Simulation summary

DFT-r2SCAN gives CsNaTiO3 [Cmcm] a total magnetic moment per atom of 0.00 μ_B/atom. r²SCAN+U predicts that a NiBi2O6(110) slab [No. 136] (remark: with the H2O and NH3 split) has a H2O adsorption energy minus NH3 adsorption energy on a metal/metalloid cation of -0.14 eV. DFT-r2SCAN predicts that CuZrP2 [No. 129] has an E_f of -0.85 eV atom⁻¹. DFT-r2SCAN gives Sn2Pt3Sb4 [No. 6] a K_0 of 108 GPa. band alignment in G0W0 (on r²SCAN's bands) gives the (001) surface of Pb2BrClF2 [P4/nmm] an IP (G0W0) of 8.59 eV and a depth of the G0W0 conduction band minimum below the vacuum level at the most stable surface of 3.91 eV. r²SCAN+rVV10 predicts that Ni4SrAs2 [No. 166] has an E_f of -0.51 eV atom⁻¹. DFT-r2SCAN gives Ga3IrEu [No. 221] a V/N of 18.1 A^3/atom. r²SCAN+rVV10 gives Sn2CdBeAs4 [No. 121] an elongation of the equilibrium crystal habit of 1, a particle flatness (Wulff model) of 1.07, a percentage of total facet area from the dominant form in the equilibrium morphology of 47 %, a weighted surface energy of the Wulff shape of 0.84 J m-2, a formation energy at a particle size of 5 nm of -0.045 eV atom⁻¹ and a particle sphericity from the Wulff construction of 0.96. r²SCANh predicts that TaRuO4 [No. 109] has a maximum atomic magnetic moment μ_max of 0.59 μB, a spontaneous magnetization of 0.00 T and a lowest energy among non-FM spin configurations, referenced to FM of -5 meV per magnetic atom. HSE06, as a correction to r²SCAN gives a Nb2SrBa3O9(10-14) slab [No. 176] a depth of the HSE06 conduction band minimum below the vacuum level of 1.05 eV and a HSE06 ionisation potential (IP) for the lowest-energy facet of 6.37 eV. DFT-r2SCAN predicts that V5Si [No. 65] has a K_0 of 184 GPa. DFT-r2SCAN gives interstitial beryllium (Be_i) in RhNi2Mo [No. 25] a binding energy of a single interstitial Be atom of -0.82 eV, a relaxation volume of one Be interstitial of 8.6 Å³ and a change in total magnetization of the cell upon insertion of one Be atom of 0.00 μB. DFT-r2SCAN predicts that Sc7V8MoO32 [C2] has a rigidity modulus of 47 GPa and a Young modulus of 127 GPa. DFT-r2SCAN gives Pt8Nd3Ca [No. 160] (remark: 4f moments left out) a total magnetic moment per atom of 0.00 μ_B/atom. DFT-r2SCAN predicts that Bi2Li4O5 [No. 2] has a calculated density of 6.15 g/cm^3, an energy relative to competing phases of 29 meV/atom and an E_coh of 3.97 eV atom⁻¹. DFT-r2SCAN gives Zn2Ni3Hf3 [No. 193] a calculated density of 11.49 g/cm^3, an energy relative to competing phases of 28 meV/atom, an E_coh of 4.95 eV atom⁻¹ and a total DOS at the Fermi energy of 0.74 per eV per atom. DFT-r2SCAN gives an InNiHo2(110) slab [No. 123] (without spin polarization) an electron work function of 3.44 eV. DFT-r2SCAN gives an IrTi5(100) slab [No. 65] a surface energy per unit area of 2.14 J m-2. DFT-r2SCAN predicts that Mn2ThSi2 [No. 139] has an E_surf for the lowest-energy termination of the most easily formed face of 1.26 J m-2 and a work function Φ for the most stable facet and termination of 4.06 eV. r²SCANh gives Rb4BiSbI10O30 [No. 5] a V/N of 17.6 A^3/atom. a hybrid's calculation of manganese's light (HSE06 ΔSCF on r²SCAN+U's structure, scaled to measurement) predicts that Be4CaSrN4 [No. 164] (ion: Mn2+, site: Sr) (remark: relaxed in a mixed state, so perhaps too high) has a luminescence energy of divalent manganese of 1.508 eV. DFT-r2SCAN gives the (110) surface of Ba2CaWO6 [Fm-3m] a surface energy per unit area of 1.07 J m-2. r²SCAN+rVV10 gives Sn3InCa3 [No. 44] a K_0 of 42 GPa. an optimally tuned hybrid with spin-orbit coupling gives NbTiSbO6 [No. 2] a theoretical band-gap energy of 3.70 eV.